DFT results

- Sr2Si (space group Pnma): HSE06+D3 formation energy -0.48 eV/atom [experiment: formation enthalpy = -119.1 kJ/mol (powder, 298 K, Knudsen effusion mass spectrometry and weight loss)]
- GaTi3C4 (space group Pm-3m): r2SCAN meta-GGA formation energy -0.31 eV/atom
- Ag2RbAsO4 (space group I-42m): r2SCAN meta-GGA formation energy -1.14 eV/atom
- BaTi2O5 (space group C2): r2SCAN meta-GGA formation energy -3.39 eV/atom